Computed values

In the lab, TaV2 (Fd-3m) shows a Poisson's ratio of 0.375 (300 K, resonant ultrasound spectroscopy) and a Debye temperature of 295 K (polycrystal, from elastic constants, resonant ultrasound spectroscopy). When C15 TaV$_2$ (#227) is calculated with r²SCAN, the Poisson's ratio (Hill average) is 0.423, the longitudinal speed of sound in a polycrystal is 4.902 km/s, the transverse speed of sound in a polycrystal is 1.794 km/s and the elastic Debye temperature is 246.4 K.